{"compound": "HfZr4TiN6", "space_group": "Cm", "method": "PBE", "shortest distance from Zr to its first shell of neighbours [Å]": 2.256, "longest distance from Zr to its first shell of neighbours [Å]": 2.335}
{"compound": "NaLaHf2O6", "space_group": "I-42m", "method": "PBEsol", "hole mass (harmonic mean over directions) [m_e]": 1.141}
{"compound": "Cu2InGaO4", "space_group": "P-3m1", "system": "biaxial ε∥ = +2.4%, (0001) plane", "method": "MACE-MPA-0+D3(BJ) (machine-learned potential)", "remark": "without LO-TO splitting", "highest zone-center phonon [cm-1]": 672}
{"compound": "NbS2", "system": "sheet", "method": "PBEsol", "remark": "without LO-TO splitting", "highest zone-center phonon [cm-1]": 387}
{"compound": "PdNiGeSi", "space_group": "P21/m", "system": "biaxial ε∥ = +3%, (001) plane", "method": "vdW-DF-cx", "density of states within about 0.2 eV of the Fermi level [states/eV per atom]": 0.343}
{"compound": "Mg2AsBr", "space_group": "R3m", "method": "PBE", "density [g/cm³]": 2.820, "mean distance to the nearest neighbour [Å]": 2.581, "lattice constant a [Å]": 4.410, "lattice constant c [Å]": 21.34, "mean distance from the Br site to its 4 nearest neighbours [Å]": 2.915}
{"compound": "MgCd2SSe2", "space_group": "Imm2", "system": "biaxial ε∥ = -3.6%, (001) plane", "method": "AM05", "volume [Å³/atom]": 26}
{"compound": "galena (lead sulfide)", "space_group": "Fm-3m", "system": "-1.5% strain applied along the [001] axis", "method": "LDA", "lowest optical phonon at the zone centre (negative if imaginary) [cm⁻¹]": 82.11}
{"compound": "Li4NbAu3O8", "space_group": "C2/m", "method": "HSE06", "theoretical band gap [eV]": 0.0}
{"compound": "LiIn", "space_group": "Pm-3m", "method": "LDA", "remark": "doubtful", "density of states within about 0.2 eV of the Fermi level [states/eV per atom]": 0.277, "mean Fermi velocity [10⁵ m/s]": 12.56}
{"compound": "Ga2B3N4P", "space_group": "Imm2", "method": "PBEsol", "electron effective mass [m_e]": 0.41}
{"compound": "Co5AgF12", "space_group": "Cmmm", "method": "PBE+U", "volume [Å³/atom]": 13}
{"compound": "tetragonal scheelite NaO4I", "system": "under an applied pressure of 6 GPa", "method": "MACE-MPA-0 (machine-learned potential)", "volume [Å³/atom]": 13, "experiment": "NaO4I (I41/a) at ambient pressure: volume = 14.18 Å³/atom (diffraction)"}
{"compound": "lead bromide", "system": "two-dimensional (2D) nanosheet", "method": "PBE0@PBE", "theoretical smallest direct gap [eV]": 4.801}
{"compound": "B2 TiRu", "space_group": "Pm-3m", "system": "+1.6% biaxial strain in the (110) plane", "method": "LDA", "density of states within about 0.2 eV of the Fermi level [states/eV per atom]": 0.277, "mean Fermi velocity [10⁵ m/s]": 6.476}
{"compound": "Sn4SeTe3", "space_group": "P4/mmm", "system": "biaxial ε∥ = -4.5%, (001) plane", "method": "PBEsol", "lattice constant a [Å]": 4.189, "lattice constant c [Å]": 12.48, "density [g/cm³]": 7.103, "mean distance to the nearest neighbour [Å]": 2.964, "shortest distance from Te to its first shell of neighbours [Å]": 2.962, "longest distance from Te to its first shell of neighbours [Å]": 3.254}
{"compound": "W3MoO12", "space_group": "Pmm2", "system": "biaxial ε∥ = +0.8%, (001) plane", "method": "HSE06", "theoretical smallest direct gap [eV]": 1.436}
{"compound": "RuNi3Si8", "space_group": "Cmmm", "method": "PBEsol", "volume [Å³/atom]": 13}
{"compound": "In2GaAlSb4", "space_group": "Pmm2", "method": "PBE", "remark": "without LO-TO splitting", "highest zone-center phonon [cm-1]": 283}
{"compound": "ScAlN2", "space_group": "P-3m1", "method": "LDA", "formation energy [eV/atom]": -2.2}
{"compound": "bismuth telluride", "system": "two-dimensional (2D) nanosheet", "method": "RPBE+D3", "theoretical smallest direct gap [eV]": 1.302}
{"compound": "CoAuNi2Ge4", "space_group": "Pm", "method": "PBEsol", "mean distance from the Au site to its 10 nearest neighbours [Å]": 2.696}
{"compound": "Li7BiO6", "space_group": "R3", "system": "on the lattice of Li7NbO6", "method": "PET-OMAD-S (machine-learned potential)", "elastic constant C44 [GPa]": 69.66, "Poisson's ratio (Hill average)": 0.268, "longitudinal speed of sound in a polycrystal [km/s]": 6.462, "transverse speed of sound in a polycrystal [km/s]": 3.640, "elastic Debye temperature [K]": 576.5}
{"compound": "K4Cd2CS2", "space_group": "P4/mmm", "method": "PBE", "volume [Å³/atom]": 28}
{"compound": "LaYTi2O6", "space_group": "Pm", "method": "SevenNet-l3i5 (machine-learned potential)", "remark": "doubtful: it relaxed to a cell whose proportions differ from the given one's by over 8%", "volume [Å³/atom]": 14}
{"compound": "cubic perovskite strontium titanate", "method": "r2SCAN", "hole mass (harmonic mean over directions) [m_e]": 1.151}
{"compound": "CdHgTe2", "space_group": "P3m1", "system": "under biaxial strain of +2% in the (0001) plane, other dimensions fixed", "method": "PBEsol", "energy relative to the unstrained cell [meV/atom]": 7.372, "mean in-plane stress, positive in tension [GPa]": 1.749}
{"compound": "BaAlSiH", "space_group": "P3m1", "system": "biaxial ε∥ = +0.5%, (0001) plane", "method": "PBE", "energy relative to the unstrained cell [meV/atom]": 0.413, "mean in-plane stress, positive in tension [GPa]": 0.678}
{"compound": "cubic barium titanate", "system": "biaxial ε∥ = -4.5%, (001) plane", "method": "PBEsol", "density [g/cm³]": 6.507, "mean distance to the nearest neighbour [Å]": 2.089, "shortest distance from Ba to its first shell of neighbours [Å]": 2.687, "longest distance from Ba to its first shell of neighbours [Å]": 2.803, "strain normal to the (001) plane [%]": 3.613, "experiment": "unstrained BaTiO3 (cubic perovskite, Pm-3m): density = 6 g/cm³ (approximate)"}
{"compound": "RbNaLi2Cl6", "space_group": "Pmm2", "method": "PBEsol", "longest distance from Rb to its first shell of neighbours [Å]": 3.603}
{"compound": "BaCd2P2", "space_group": "P-3m1", "method": "RPBE", "theoretical band gap [eV]": 0.9, "experiment": "band gap = 1.46 eV (powder, photoluminescence)"}
{"compound": "Fe3Co3Si2", "space_group": "R3m", "system": "-1.5% biaxial strain in the (0001) plane", "method": "WC", "theoretical band gap [eV]": 0.0}